Simulation summary

[DFT-PBEsol] Co3NiCu in R3m, +1.6% uniaxial strain along [0001]: volume = 10.7 A^3/atom
[rVV10] monoclinic Ge4SSe2Te in Pm, +0.75% biaxial strain in the (001) plane: maximum distance from Te to its first-shell neighbors = 2.845 Å, out-of-plane strain normal to (001) = -0.423 %
[DFT-PBEsol] hexagonal SiSn in P6_3mc: volume = 26.9 A^3/atom
[PBE+D3(BJ)] B2Al2N3P in Pm: directional harmonic mean hole mass ⟨1/mh*⟩⁻¹ = 0.394 mₑ
[MEAM (force field)] MnFe2Ni9 in P-3m1, +1.5% uniaxial strain along [1-100]: volume = 11.3 A^3/atom
[DFT-PBE] trigonal Al6N5As in P3m1: formation energy per atom = -1.10 eV per atom
[rVV10] rhombohedral GaInSc2Se6 in R3, +2% biaxial strain in the (0001) plane: calculated minimum vertical band gap = 0.473 eV
[SCAN] rhombohedral Zn2SeTe in R3m: calculated minimum vertical band gap = 0.964 eV [experimental value: ZnSe0.5Te0.5 (alloy, F-43m): band gap 2.3 eV]
[DFT-PBE] cubic Sn3Au in Pm-3m: ⟨vF⟩ = 8.663 10⁵ m/s, Voigt–Reuss–Hill shear modulus = 5.05 GPa, aggregate Young's modulus Y (VRH) = 14.72 GPa, elastic stiffness coefficient c11 = 60.61 GPa, elastic stiffness coefficient c12 = 58.82 GPa, elastic stiffness coefficient c44 = 12.86 GPa
[DFT-PBEsol] tetragonal ZrHfO4 in P-4m2: calculated minimum vertical band gap = 4.294 eV
[DFT (LDA)] trigonal Bi2Pb2Ba in P-3m1: softest optical mode frequency at q = 0 (negative if unstable) = 28.08 cm⁻¹
[PET-OMat-S (machine-learned potential)] rhombohedral SnGeSi3 in R3m: formation energy per atom = 0.11 eV per atom
[MACE-MPA-0 (machine-learned potential)] palmierite-type Ba3Nb2O8 in R-3m: volume = 18.4 A^3/atom [experimental value: volume 17.29 Å³/atom (diffraction)]
[DFT-PBEsol] NaBiHf2O6 in P4/mmm, at 5 GPa: calculated minimum vertical band gap = 2.559 eV
[MACE-MPA-0 (machine-learned potential)] cubic LaB6 in Pm-3m: formation energy per atom = -0.58 eV per atom [experimental value: formation enthalpy -400 kJ/mol, or -0.592 eV/atom (cubic hexaboride)]
[DFT-PBE] rhombohedral NbTaNa2O6 in R3: softest optical mode frequency at q = 0 (negative if unstable) = 133.5 cm⁻¹
[DFT-PBEsol] orthorhombic Sn2AuCo5 in Amm2, on the lattice of Pd5AuSn2: density of states within about 0.2 eV of the Fermi energy = 1.584 states/eV per atom, electron spin polarization in an energy window around EF = -70.13 %, max. atomic spin moment ms = 1.855 μB
[DFT (LDA)] tetragonal AgNaO in I4/mmm, started as I-4m2: energy per atom referenced to the I4/mmm structure = 0.00 meV per atom
[revTPSS] orthorhombic NbTa3C4 in Pmmm (remark: doubtful): density of states within about 0.2 eV of the Fermi energy = 0.310 states/eV per atom
[DFT-r2SCAN] tetragonal SnCs2BrClI4 in I4mm, +3% biaxial strain in the (001) plane: strain-induced change in total energy = 3.165 meV per atom, average in-plane stress (tensile positive) = 0.383 GPa
[MEAM (force field)] B2 AlPd, +0.5% biaxial strain in the (110) plane: softest optical mode frequency at q = 0 (negative if unstable) = 248.7 cm⁻¹
[DFT-PBE] rhombohedral PtZnAs2 in R3m: density of states within about 0.2 eV of the Fermi energy = 0.497 states/eV per atom, ⟨vF⟩ = 6.000 10⁵ m/s
[HSE06@PBE] monoclinic ZnCaCl4 in P2/m: calculated minimum vertical band gap = 5.159 eV
[rigid-ion Morse (force field)] MnO in R-3m, -3% biaxial strain in the (0001) plane: volume = 10.5 A^3/atom [experimental value: unstrained MnO (Fm-3m): volume 10.97 Å³/atom (diffraction)]
[PBE+D3(BJ)] trigonal In4Se3S in P3m1: bulk modulus K = 26 GPa
[DFT-PBEsol] CaF2-type In2Pt: density of states within about 0.2 eV of the Fermi energy = 0.398 states/eV per atom, ⟨vF⟩ = 10.91 10⁵ m/s
[DFT-PBEsol] tetragonal Co6FeMn in P4/mmm, at 6 GPa: magnetic moment per atom = 0.65 μ_B/atom
[DFT-PBEsol] rhombohedral PbSnCe2O6 in R3, +1% biaxial strain in the (0001) plane: length of lattice vector a = 6.235 Å, c lattice constant = 14.60 Å, calculated density = 7.116 g cm⁻³, avg. NN distance rNN = 2.241 Å, min. O–1NN distance = 2.199 Å, maximum distance from O to its first-shell neighbors = 2.421 Å
[MACE-MPA-0 (machine-learned potential)] trigonal ScInO3 in P3m1, -1.2% biaxial strain in the (11-20) plane: strain-induced change in total energy = 2.124 meV per atom, average in-plane stress (tensile positive) = -2.339 GPa
[MACE-MPA-0 (machine-learned potential)] hexagonal ZrSiO4 in P6_3mc: volume = 24.2 A^3/atom [experimental value: ZrSiO4 (I41/amd): volume 10.97 Å³/atom (diffraction)]
[PET-MAD-S 1.6 (machine-learned potential)] orthorhombic Ba2OI2 in Ibam, -2.25% biaxial strain in the (001) plane, other dimensions held: strain-induced change in total energy = 6.748 meV per atom, average in-plane stress (tensile positive) = -1.419 GPa
[MACE-MPA-0 (machine-learned potential)] In3AlGaN5 in Cm: Voigt–Reuss–Hill shear modulus = 58.05 GPa, aggregate Young's modulus Y (VRH) = 150.8 GPa